M08-SO predicts that triclinic LiFeCl$_6$ (space group P$\bar{1}$) has a net spin moment of 0.00 μ_B/atom.
AM05 gives Ni3In (space group P63/mmc) (+4.5% biaxial strain in the (11-20) plane) a net spin moment of 0.12 μ_B/atom.
HSE06+D3(BJ) predicts that monoclinic C$_2$CuN$_2$S$_2$ (space group P2$_1$/c) has a net spin moment of 0.14 μ_B/atom.
PBEsol+SOC gives trigonal AcCuTeO$_6$ (space group P312) (shear strain of +3.6% between the [11$\bar{2}$0] and [0001] directions) a net spin moment of 0.22 μ_B/atom.
LDA predicts that rhombohedral Na$_2$MoBr$_6$ (space group R$\bar{3}$) (-4.5% uniaxial deformation along [11$\bar{2}$0]) has a net spin moment of 0.22 μ_B/atom.
PBEsol predicts that trigonal W$_3$CrSi$_2$C$_6$ (space group P3m1) has a net spin moment of 0.13 μ_B/atom.
PBEsol+U gives rhombohedral KSmSe$_2$ (space group R$\bar{3}$m) (at a pressure of 1 GPa) a net spin moment of 1.27 μ_B/atom.
PBEsol predicts that hexagonal CePdAs (space group P6$_3$/mmc) has a net spin moment of 0.33 μ_B/atom.
PBEsol+SOC gives rhombohedral LaFeO3 (space group R-3c) a net spin moment of 0.73 μ_B/atom. Experimentally, LaFeO3 (orthorhombic perovskite, Pnma) has a saturation moment per atom of 0.0088 μB (single crystal, in a saturating field, weak ferromagnetic moment of canted antiferromagnet).
PBEsol gives cubic Co$_4$HfV$_3$ (space group Im$\bar{3}$m) a net spin moment of 0.84 μ_B/atom.
rev-vdW-DF2 gives B2 MnPd (space group Pm$\bar{3}$m) (+2.4% equibiaxial strain in (001)) (remark: not the ground state) a net spin moment of 2.22 μ_B/atom.
AM05 predicts that rhombohedral Mg$_2$Co$_3$Ga (space group R$\bar{3}$m) (+2% equibiaxial strain in (0001)) has a net spin moment of 0.62 μ_B/atom.
PBEsol+SOC predicts that cubic Mg$_3$MnO$_4$ (space group Pm$\bar{3}$m) has a net spin moment of 0.00 μ_B/atom.
r2SCAN gives D03 Fe$_3$Si (-1.2% uniaxial deformation along [110]) a net spin moment of 1.66 μ_B/atom. Experimentally, unstrained Fe3Si (D0_3 (AlFe3 type), Fm-3m) has a saturation moment per atom of 1.21 μB (6.5 K).
HSE06 predicts that cubic BaFeO$_3$ (at a pressure of 6 GPa) has a net spin moment of 0.80 μ_B/atom. Measurements on BaFeO3 (cubic perovskite, Pm-3m) at ambient pressure find a saturation moment per atom of 0.7 μB (powder, in a saturating field, magnetisation).
HSE06 predicts that orthorhombic TiAg (space group Pmma) has a net spin moment of 0.75 μ_B/atom.
r2SCAN gives cubic VMn$_2$Al (space group Fm$\bar{3}$m) (remark: doubtful) a net spin moment of 1.04 μ_B/atom. Experiment gives it a saturation moment per atom of 0.485 μB (full Heusler, 5 K, magnetisation).
r2SCAN predicts that ErMnNi4 (space group F-43m) has a net spin moment of 1.42 μ_B/atom.
r²SCAN+rVV10 gives orthorhombic Hg$_4$MnSe$_2$Te$_3$ (space group Imm2) (remark: not the ground state) a net spin moment of 0.50 μ_B/atom.
PBEsol gives TaNb5Fe2 (space group I4/mmm) a net spin moment of 0.14 μ_B/atom.
optB86b-vdW predicts that rhombohedral Li$_2$ReBr$_6$ (space group R$\bar{3}$) (remark: not the ground state) has a net spin moment of 0.33 μ_B/atom.
HISS gives tetragonal Ir$_{10}$CoNi (space group I4/mmm) (remark: doubtful: the cell isn't fully relaxed) a net spin moment of 0.39 μ_B/atom.
LDA gives triclinic Hg$_2$MnZnS$_2$Se$_2$ (space group P1) (biaxially strained by +3% in the (001) plane, cell otherwise fixed) a net spin moment of 0.00 μ_B/atom.
HSE06 gives tetragonal Co$_4$Ga$_3$Ge (space group P4/mmm) (-0.5% uniaxial deformation along [110]) a net spin moment of 0.42 μ_B/atom.
LDA gives trigonal ordered VTe$_{0.5}$Se$_{1.5}$ (space group P$\bar{3}$m1) a net spin moment of 0.23 μ_B/atom.
r²SCAN+rVV10 gives rhombohedral NiZrO$_3$ (space group R$\bar{3}$) (+1% equibiaxial strain in (10$\bar{1}$0)) a net spin moment of 0.40 μ_B/atom.
PBEsol+SOC gives MnFeZnAl3 (space group I4/mmm) a net spin moment of 0.26 μ_B/atom.
LDA predicts that trigonal CrTiSi$_3$C$_5$ (space group P3m1) (-1% equibiaxial strain in (0001)) has a net spin moment of 0.20 μ_B/atom.
PBEsol gives tetragonal La$_2$FeAlO$_6$ (space group I4/m) (-1.5% equibiaxial strain in (001)) (remark: not the ground state; doubtful: two programs disagree under PBEsol) a net spin moment of 0.50 μ_B/atom.
LDA predicts that orthorhombic ZrVCu (space group Imma) (constrained to the ZrVIr lattice) has a net spin moment of 0.00 μ_B/atom.
PBEsol gives Sc4HfTiIn6 (space group I4/mmm) (+1.5% biaxial strain in the (001) plane) (remark: doubtful: two programs disagree under PBEsol) a net spin moment of 0.13 μ_B/atom.
r2SCAN predicts that tetragonal Mn$_2$Fe$_2$Ni (space group I4mm) (+1% uniaxial deformation along [001]) has a net spin moment of 2.81 μ_B/atom.